Computed values

Zr6CN5 (space group P-3m1, trigonal) by r2SCAN meta-GGA -> E_f -1.9 eV atom⁻¹
Sn2GeSi5 (space group Cmm2, orthorhombic), As-on-Si substitution (site 3 of 3), substituted fraction x = 1/20 by DFT (PBE) (remark: doubtful: it includes the strain energy of another functional's geometry) -> ΔE_sub 0.3 eV
vacancy-ordered double perovskite cesium hexachlorotellurate by DFT (PBE) -> volume per atom 35 Å³/atom [expt.: volume = 31.69 Å³/atom (diffraction)]
NbTaN2 (space group P-6m2, hexagonal), (11-20) surface, 4.4 Å thick film by DFT-LDA -> near-Fermi-level density of states (DOS, window half-width ≈ 0.2 eV) 0.926 states/eV per atom
Al2GaScN4 (space group Pm, monoclinic), neutral N monovacancy (next to 1 Al, 2 Ga and 1 Sc), supercell size: 32 atoms, reference: pure elements by MACE-MPA-0 (machine-learned potential) -> formation enthalpy 3.1 eV
cubic GaMn3 (space group Fm-3m, cubic), Ti-on-Mn substitution (next to 8 Mn), substituted fraction x = 1/24 by MACE-MPA-0 (machine-learned potential) (remark: not the ground state) -> ΔE_sub -1.1 eV
beta-indium(II) selenide, nanosheet, thickness of 3 layers by PBE+D3(BJ) -> cleavage energy E_cl 0.3 J/m^2
Cd4SSe3 (space group Pm, monoclinic) by DFT (PBE) -> calculated largest energy gap near the Fermi level 0.745 eV, calculated occupied-unoccupied gap 0.745 eV
W2S3Se (space group P-6m2, hexagonal), Cl-on-S substitution (site 3 of 3), substituted fraction x = 1/18 by DFT (PBE) (remark: doubtful: it includes the strain energy of another functional's geometry) -> ΔE_sub 1.7 eV
Ge2Sn3 (space group C2/m), neutral Sn vacancy (next to 4 Sn), 30-atom cell, Sn-rich by SevenNet-l3i5 (machine-learned potential) -> formation enthalpy 0.7 eV
WMoS4, nanosheet by DFT (PBEsol) -> EA 4.0 eV
scheelite hafnium germanate, neutral antisite Hf on the Ge sublattice, supercell size: 24 atoms, reference: pure elements by MACE-MPA-0 (machine-learned potential) -> formation enthalpy -5.0 eV